First-principles data

compound  space group  system  functional  calculated E_gap [eV]  lab value
Mg2Cd4Te3Se3  P1  -  HSE06 hybrid DFT  1.91  -
AgTaO3  P4/mbm  (101) surface, 6.4 Å film  DFT (PBEsol)  1.98  -
CdCo2F6  P-31m, trigonal  (10-10) facet, 13.4 Å slab  DFT (PBEsol)  0.18  -
Ni3Sn  I4/mmm  (100) surface, 5.6 Å film  DFT (PBEsol)  0.00  bulk Ni3Sn (P63/mmc): band gap = 0 eV (metallic, no gap)
PtPd6Au2  C2/m, monoclinic  (100) facet, 8.3 Å slab  SCAN+rVV10  0.00  -
Ni3CoPt2  Pm  -  HSE06 hybrid DFT  0.00  -
NiAl5  -  (110)-oriented film, thickness ≈ 8 Å  PBEsol+SOC  0.00  -
Ga4AlSb5  I-4, tetragonal  (100) facet, 19.4 Å slab  r2SCAN meta-GGA  0.91  Al0.2Ga0.8Sb (alloy, F-43m): band gap = 0.94 eV (300 K, cast ingot, p-type 8.6e17 to 2.8e18 cm-3, optical)
InSn2Te4  I-42d, tetragonal  (110) facet, 11.1 Å slab  WC  0.00  -
chalcopyrite Ga2AsSb  -  -  evGW0@r2SCAN  1.27  GaAs0.5Sb0.5 (alloy, F-43m): band gap = 0.81 eV
LaNiGe2  Pnma, orthorhombic  -  r2SCAN+rVV10  0.00  -
Sc2ZrO  Cmmm, orthorhombic  (100) facet, 9.5 Å slab  HSE06 hybrid DFT  0.00  -